orthorhombic Te2SO7 (space group Pmn2_1, #31) by r2SCAN meta-GGA → V/N 14 A^3/atom; vs observed: volume = 14.33 Å³/atom (diffraction)